PtCo3Ge2Si2 (Pm), +2% uniaxial strain along [001] | PET-OMat-S (machine-learned potential) | volume per atom 14 A^3/atom
Te₂SO₉ (Cmmm, No. 65) | SevenNet-0 (machine-learned potential) | polycrystalline shear modulus in the Voigt-Reuss-Hill approximation 97.50 GPa | modulus of elasticity (Hill average) 228.0 GPa | Poisson's ratio νH in the Hill approximation 0.169 | longitudinal wave velocity of the polycrystalline aggregate 7.430 km s⁻¹ | transverse wave speed cT in a polycrystalline solid 4.688 km s⁻¹ | θD^el 645.8 K
HgRb₄P₂ (R-3m, No. 166) | PET-OMAD-S (machine-learned potential) | formation energy -0.3 eV atom⁻¹
C49 zirconium disilicide, -0.5% biaxial strain in the (001) plane | vdW-DF2 | volume per atom 18 A^3/atom [expt.: unstrained ZrSi2 (Cmcm): volume = 16.79 Å³/atom (diffraction)]
NiCoC₂ (P4/mmm, No. 123) | DFT (LDA) | magnetic moment per atom 0.2 μB per atom
FeTa₃S₆ (P6₃22, No. 182), -1% uniaxial strain along [0001] | DFT-PBEsol | unit-cell parameter a 5.672 Å | c 11.32 Å | ρ 8.330 g/cm3 | mean distance to the closest neighbouring atom 2.317 Å | shortest Ta nearest-neighbour distance 2.438 Å | longest Ta–neighbour distance in the first coordination sphere 2.474 Å [expt.: unstrained FeTa3S6 (ordered 2s-NbS2 superstructure, P6322): a = 5.739, c = 12.289 Å (X-ray powder diffraction)]
NbWSTe₃, two-dimensional crystal | DFT (LDA) | mean density of states in a window of roughly ±0.2 eV centred on EF 0.489 states/eV per atom
MoTa (Cmmm, No. 65) | DFT-PBE | formation energy -0.1 eV atom⁻¹
Pb₆C₅Ge (P3m1, No. 156) | r²SCAN+rVV10 (remark: doubtful: it includes the strain energy of another functional's geometry) | formation energy 1.3 eV atom⁻¹
Ni₂AsBr (P-6m2, No. 187) | DFT-PBEsol | formation energy -0.1 eV atom⁻¹
BeGeAs₂ (R3m, No. 160), on the lattice of BeSnAs2 | DFT-PBE | calculated band gap 0.0 eV
AlB₂N₂P (P3m1, No. 156) | PET-OMAD-S (machine-learned potential) | formation energy -0.7 eV atom⁻¹
SiGe (P3m1, No. 156), at 2 GPa | DFT-PBE | hole effective mass (harmonic mean over directions) 0.140 m_0
Mo₄SeTe₇ (P3m1, No. 156), +1.5% biaxial strain in the (0001) plane, other dimensions held | rev-vdW-DF2 (remark: doubtful: the gap is so narrow that the bands may be inverted) | hole effective mass (harmonic mean over directions) 1.305 m_0
InSc₂ (P6₃/mmc, No. 194), +1% biaxial strain in the (11-20) plane, other dimensions held | MACE-MPA-0 (machine-learned potential) | energy relative to the unstrained structure 2.126 meV/atom | ⟨σ∥⟩ (tension positive) 1.425 GPa
lithium iodide (I4/mmm, No. 139) | HSE06@PBE | calculated band gap 4.9 eV [expt.: LiI (rock salt, Fm-3m): band gap = 6.1 eV (mostly low-temperature values)]
barium tritelluride (P-42₁m, No. 113), -1.2% uniaxial strain along [100] | HSE06@PBE | calculated band gap 1.1 eV
MoWTaS₆, two-dimensional crystal, +2.4% biaxial strain in its plane | DFT-r2SCAN (remark: without LO-TO splitting) | highest phonon wavenumber at q = 0 (without LO–TO splitting) 403 1/cm
cubic caesium tin bromide (Pm-3m, No. 221) | DFT-PBEsol | calculated band gap 0.2 eV
W₂VTi (P2/m, No. 10) | DFT-PBE (remark: without LO-TO splitting) | highest phonon wavenumber at q = 0 (without LO–TO splitting) 276 1/cm
ZnMgO₂ (Pmn2₁, No. 31), -3% uniaxial strain along [010] | revPBE+D3 | calculated minimum direct band gap 2.064 eV [expt.: ZnMgO2 (alloy, P63mc): band gap = 4.5 eV (film)]
In₂SrP₂ (P6₃/mmc, No. 194), -3% uniaxial strain along [0001] | HSE06@PBE | calculated band gap 0.8 eV
Ni₂Pd (Immm, No. 71), +1% biaxial strain in the (010) plane | DFT-PBEsol | longest Pd–neighbour distance in the first coordination sphere 2.631 Å | ε⊥ (normal to the (010) plane) -1.426 %
BiGaCu₂Se₄ (I-4, No. 82) | PET-OMat-S (machine-learned potential) | polycrystalline shear modulus in the Voigt-Reuss-Hill approximation 9.60 GPa | modulus of elasticity (Hill average) 27.17 GPa | C11 66.33 GPa | C12 47.23 GPa | C13 45.31 GPa | C33 72.32 GPa
zinc-blende gallium(III) antimonide | PBE0 | calculated minimum direct band gap 0.930 eV [expt.: band gap = 0.72 eV (sphalerite)]
AlGa₂Sc₃N₆ (Cm, No. 8), +0.8% biaxial strain in the (100) plane | DFT-r2SCAN | mean electronic dielectric constant ε∞ 5.874 | directionally averaged long-wavelength refractive index 2.424
TaAl2 (P6222) | AM05 | volume per atom 16 A^3/atom
Al₄Se₃S (P3m1, No. 156) | r²SCAN+D3(BJ) | ρ 3.253 g/cm3 | mean distance to the closest neighbouring atom 2.407 Å | unit-cell parameter a 3.693 Å | c 16.29 Å | avg. NN distance at the Al site (4 neighbors) 2.449 Å
Cd2Zn3O5 (R3m), +3% biaxial strain in the (10-10) plane | DFT-PBE | volume per atom 14 A^3/atom
cubic barium metastannate, started as Pm-3m | GW (G0W0@PBE) | calculated band gap 2.1 eV [expt.: band gap = 2.99 eV (cubic perovskite, single crystal, 297 K, indirect, optical transmission)]
LiAuI₂ (R3m, No. 160) | PET-OMat-S (machine-learned potential) | frequency of the lowest Γ-point optical mode (negative values denote imaginary frequencies) 17.39 1/cm
AlScLa₂O₆ (P4/mmm, No. 123), at 4 GPa | DFT-r2SCAN | (V − V0)/V0 -2.022 %